[HSE] rock-salt PbSe (Fm-3m): theoretical smallest direct gap = 0.896 eV; vs observed: smallest direct gap = 0.29 eV (rocksalt, 300 K)
[HSE06@PBE] (10-10)-oriented wurtzite ZnTe surface, thickness t = 11.1 Å: theoretical smallest direct gap = 2.557 eV; vs observed: ZnTe (P63mc): band gap = 2.3 eV (nanostructure, micro-photoluminescence of single nanowires at room temperature)
[GGA-PBE] (110)-oriented zincblende GaAs surface (F-43m), thickness t = 8.2 Å: theoretical smallest direct gap = 1.147 eV; vs observed: bulk GaAs (zincblende, F-43m): band gap = 1.4 eV
[GGA-PBE] rhombohedral Bi2Se3 (R-3m), sheet, 2 layers: theoretical smallest direct gap = 0.529 eV; vs observed: Bi2Se3 (tetradymite-type layered, R-3m): optical gap = 0.52 eV (few layers, film, 6 layers, optical absorption)